Simulation summary

Within r2SCAN+rVV10, Ta$_2$PtS$_5$ (Cmcm) is found to have a shortest Pt–S distance of 2.37 Å and a shortest Ta–S distance of 2.46 Å.
Within r2SCAN+rVV10, (C4H10N2)(C6H6O2) (P-1) is found to have an energy above the hull (EAH) of 145 meV/atom, a cohesive energy of 4.56 eV per atom and a calculated density of 1.38 g/cm³.
Within r2SCAN+rVV10, C$_{12}$H$_{15}$ClN$_4$O$_3$ (P$\bar{1}$) is found to have a hole mass m$_h$ at 11° off the b-axis of 13 m_e and a hole effective mass at 8° from the a axis of 40 m_e.
Within r2SCAN+rVV10, C5H17N2NaO11P2 (P-1) is found to have a mean atomic volume of 8.6 Å³ per atom. Measurements on it find a volume of 8.98 Å³/atom (193 K, diffraction).
CsGdZnTe$_3$ (Cmcm) was studied in r2SCAN+rVV10 shifted to the HSE06 gap, where its calculated onset energy in excess of the band gap E$_g$ equals 0.19 eV, its photon energy at which the direct absorption coefficient reaches 10 μm⁻¹ equals 2.75 eV, its α$_{dir}$(589 nm) equals 0.00 per μm and its photovoltaic efficiency limit of a 0.5 μm film from direct optical transitions equals 15.0 %.
Within HSE06 hybrid DFT, YFeO3 (C2/m) is found to have a calculated minimum direct band gap of 3.20 eV. In the lab, YFeO3 (Pnma) shows a band gap of 2.58 eV.
Ca$_4$Mg (I4/m) was studied in r2SCAN meta-GGA, where its D(E$_F$) equals 1.02 per eV per atom.
BaCa$_2$SbP (P4mm) was studied in HSE06 hybrid DFT, where its calculated minimum direct band gap equals 2.29 eV, its calculated E$_g$ (with SOC) equals 2.06 eV and its calculated smallest same-k valence-to-conduction gap with SOC equals 2.13 eV.